First-principles data

* hexagonal diamond Sn, (10-10) facet, 4.0 Å film, hydrogen-capped: DFT-PBEsol ionization potential 4.84 eV
* diamond-cubic Ge (Fd-3m), (111) surface, 13.3 Å film, hydrogen-capped: DFT-PBE ionization potential 4.47 eV
* Na2LiN3O6 (Imm2, #44), (010) facet, 5.1 Å film: HSE06@PBE ionization potential 6.33 eV
* beta-Sn3N4 (P63/m), (0001) surface, 3.4 Å film: DFT-PBEsol ionization potential 6.14 eV [experimental value: Sn3N4 (Fd-3m): ionisation energy 5.9 eV (film)]
* Pb2ZrTiO6 (Amm2), (010) surface, 12.0 Å film: DFT-r2SCAN ionization potential 5.68 eV
* LiBO2 (P21/c, #14), (010) facet, 10.9 Å film: DFT-PBEsol ionization potential 6.44 eV
* CsRbAu2Se2 (Amm2, #38), (010) facet, 14.3 Å film: HSE06@PBE ionization potential 4.73 eV
* orthorhombic ZnGeN2, (100) facet, 8.2 Å film: rSCAN ionization potential 5.77 eV
* Al3B2P5 (Imm2, #44), (100) facet, 5.4 Å film: HSE06@PBE ionization potential 5.78 eV
* 3R-WS2 (R3m), sheet, 1 layer: DFT-PBE ionization potential 5.68 eV [experimental value: WS2 (R3m): ionisation energy 5.74 eV (film, 1 layer)]
* GaS, silicon atom occupying a gallium lattice site (Si(Ga)) in a sheet, 1 in 18: DFT-HSE06 (remark: doubtful) ionization potential 3.70 eV
* TiSiO4 (Cmmm, #65), (100) facet, 12.5 Å film: DFT-PBEsol ionization potential 7.60 eV
* InCl (Cmcm, #63), (001) facet, 13.4 Å film: DFT-PBE ionization potential 5.01 eV
* Al5GaSe6, sheet: DFT-PBEsol (remark: doubtful) ionization potential 5.75 eV
* BiSbSe3 (R3m, #160), two-dimensional (2D) nanosheet, 3 layers: PBE+D3(BJ) (remark: doubtful) ionization potential 5.24 eV
* Sb4Se3Te3 (Pm), sheet, 1 layer: DFT-HSE06 (remark: doubtful) ionization potential 5.70 eV
* AlVO4 (I-4m2, #119), (100) facet, 5.5 Å film: PBEsol+U ionization potential 7.36 eV
* Li2ZnSi3 (P3m1), (11-20) surface, 4.1 Å film: optB86b-vdW ionization potential 3.90 eV
* GeBiSbTe4 (R3m, #160), two-dimensional (2D) nanosheet, 1 layer: DFT-PBE (remark: doubtful) ionization potential 5.08 eV
* Ge2PBr, neutral germanium vacancy (V(Ge)) (5-fold site) in a sheet, under +2% of biaxial strain in its plane, 32-atom cell: PW91 (remark: doubtful) ionization potential 5.44 eV
* scheelite-type PbWO4 (I41/a, #88), (001) facet, 6.0 Å film: DFT-PBE ionization potential 5.91 eV
* ScInN2 (I41/amd, #141), (001) facet, 6.8 Å film: DFT-PBEsol ionization potential 3.89 eV
* InAlS3 (R3c, #161), (11-20) facet, 9.5 Å film: DFT (LDA) ionization potential 6.22 eV
* B2Te5 (I4/m), (100) surface, 8.0 Å film: PBE+D3(BJ) ionization potential 4.85 eV